Lattice constant a: calculated and measured

### scheelite-type RbTcO4
| source | value | notes |
|---|---|---|
| experiment | 5.758 Å | diffraction |
| experiment | 5.762 Å | - |
| PBEsol | 5.821 Å | calculated |

### SrAl4 (I4/mmm)
| source | value | notes |
|---|---|---|
| experiment | 4.46 Å | BaAl4 type (D1_3), X-ray diffraction |
| experiment | 4.459 Å | - |
| experiment | 4.45 Å | D1_3 |
| experiment | 4.462 Å | BaAl4 type |
| PBE | 4.461 Å | calculated |
| r2SCAN | 4.442 Å | calculated |
| PBEsol | 4.413 Å | calculated |

### ilmenite-type CaSnO3
| source | value | notes |
|---|---|---|
| experiment | 5.487 Å | diffraction |
| r2SCAN | 5.515 Å | calculated |
| PBE | 5.563 Å | calculated |
| HSE06 | 5.5 Å | calculated |

### B1 YSb
| source | value | notes |
|---|---|---|
| experiment | 6.165 Å | diffraction |
| LDA | 6.06 Å | calculated |
| r2SCAN | 6.21 Å | calculated |
| PBEsol | 6.118 Å | calculated |

### rhombohedral UCaO4
| source | value | notes |
|---|---|---|
| experiment | 3.878 Å | - |
| experiment | 3.88 Å | - |
| experiment | 3.877 Å | powder X-ray diffraction |
| PBEsol | 3.846 Å | calculated |
| r2SCAN | 3.874 Å | calculated |

### beta-Hg (I4/mmm)
| source | value | notes |
|---|---|---|
| experiment | 4 Å | tetragonal |
| PBEsol | 3.793 Å | calculated |

### AgAsSe2 (R-3m)
| source | value | notes |
|---|---|---|
| experiment | 3.915 Å | diffraction |
| LDA | 3.84 Å | calculated |
| PBE | 3.921 Å | calculated |
| r2SCAN | 3.892 Å | calculated |

### Ca3Pd2 (R-3)
| source | value | notes |
|---|---|---|
| experiment | 8.939 Å | hR45 |
| r2SCAN | 8.92 Å | calculated |

### cubic UNi2Sn
| source | value | notes |
|---|---|---|
| experiment | 6.485 Å | diffraction |
| r2SCAN | 6.422 Å | calculated |
| PBEsol | 6.378 Å | calculated |

### LuPd2Sn (Fm-3m)
| source | value | notes |
|---|---|---|
| experiment | 6.644 Å | powder X-ray diffraction |
| experiment | 6.64 Å | polycrystal, powder X-ray diffraction |
| r2SCAN | 6.665 Å | calculated |
| PBEsol | 6.622 Å | calculated |

### Y2CoGa8 (P4/mmm)
| source | value | notes |
|---|---|---|
| experiment | 4.226 Å | Ho2CoGa8 type |
| experiment | 4.249 Å | tetragonal Ho2CoGa8 type, powder XRD |
| r2SCAN | 4.201 Å | calculated |
| PBE | 4.245 Å | calculated |
| LDA | 4.124 Å | calculated |

### Ba2SmPaO6 (Fm-3m)
| source | value | notes |
|---|---|---|
| experiment | 8.792 Å | X-ray powder camera |
| PBEsol | 8.824 Å | calculated |

### Te4O9 (R-3)
| source | value | notes |
|---|---|---|
| experiment | 9.32 Å | single crystal, X-ray diffraction |
| rev-vdW-DF2 | 9.401 Å | calculated |
| r2SCAN+D3(BJ) | 9.314 Å | calculated |
| r2SCAN+rVV10 | 9.314 Å | calculated |

### EuCo2Al9 (P6/mmm)
| source | value | notes |
|---|---|---|
| experiment | 7.865 Å | 293 K, diffraction |
| PBE+U | 7.884 Å | calculated |
| PBE | 7.877 Å | calculated |

### Hf5Ge3 (P63/mcm)
| source | value | notes |
|---|---|---|
| experiment | 7.9 Å | hexagonal |
| experiment | 7.938 Å | - |
| PBE | 8 Å | calculated |
| PBEsol | 7.918 Å | calculated |
| r2SCAN | 7.943 Å | calculated |

### hexagonal Na3Sb (P63/mmc)
| source | value | notes |
|---|---|---|
| experiment | 5.366 Å | - |
| experiment | 5.36 Å | α, hexagonal |
| experiment | 5.37 Å | hP8 |
| experiment | 5.355 Å | Na3As type |
| PBE | 5.367 Å | calculated |
| LDA | 5.213 Å | calculated |
| HSE06 | 5.33 Å | calculated |